Computed values

formula  space group  theory  volume [Å³ per atom]  experimental value
CuGaSSe  Cc  PBEsol  20.1  -
CsSnClIBr  P4/mmm  PET-OMAD-S (machine-learned potential)  39.1  -
PdSe2 (palladium selenide)  P63/mmc  LDA  19.3  PdSe2 (Pbca): volume = 21.20 Å³/atom (diffraction)
Sb  Pm-3m  PBE  30.1  volume = 31.55 Å³/atom (diffraction)